Simulation summary

| formula | symmetry | case | method | remark | result | observed |
|---|---|---|---|---|---|---|
| orthorhombic HfZr₂SnO₈ | C222, no. 21 | - | PBE | - | theoretical bandgap 3.71 eV | - |
| Pt3S2Se4 | C2/m | C2/m order with 50% unlike pairs | PBE+D3(BJ) | doubtful | DOS near EF (about ±0.2 eV) 0.174 states/eV per atom | - |
| hexagonal InGaO₃ | P6₃/mmc, no. 194 | - | LDA | - | volume 11.4 Å³ per atom | volume = 11.42 Å³/atom (diffraction) |
| trigonal CdHgSSe | P3m1, no. 156 | -0.75% axial strain in the [112̄0] direction | PET-OMat-S (machine-learned potential) | without LO-TO splitting | maximum zone-center phonon frequency (no LO-TO splitting) 232 cm^-1 | - |
| trigonal Ta₂Mo₄CN₅ | P3m1, no. 156 | -1% biaxial strain parallel to (0001) | r²SCAN | - | DOS near EF (about ±0.4 eV) 0.368 states/eV per atom | - |
| tetragonal Nb₂SiC | P4/mmm, no. 123 | under biaxial strain of +2% in the (001) plane, other dimensions fixed | MACE-MPA-0 (machine-learned potential) | - | E(ε) − E(0) 17.80 meV per atom; average in-plane stress (tensile positive) 9.592 GPa | - |
| monoclinic ZrTiSiGe | Pm, no. 6 | +0.75% biaxial strain parallel to (001) | PBEsol | - | DOS near EF (about ±0.2 eV) 0.276 states/eV per atom; E(ε) − E(0) 1.186 meV per atom; average in-plane stress (tensile positive) 1.887 GPa | - |
| Ga2AlAs3 | Cm | - | PET-OMat-S (machine-learned potential) | - | bulk modulus 62 GPa | - |
| trigonal HfTeSe | P3m1, no. 156 | - | LDA | - | formation energy -1.07 eV per atom | - |
| Sn₃ZnO₄ | - | isolated sheet, +4.5% in-plane biaxial strain | HSE06@PBE | doubtful | electron affinity χ 2.51 eV | - |
| tetragonal BaCuCoAs₂ | I4̄m2, no. 119 | -3% biaxial strain parallel to (001) | PBE | - | magnetic moment per atom 0.15 μB/atom | - |
| B3 AlAs | - | -3% biaxial strain parallel to (001) | HSE06@PBE | - | theoretical smallest direct gap 2.691 eV | unstrained AlAs (zincblende, F-43m): smallest direct gap = 3.0 eV |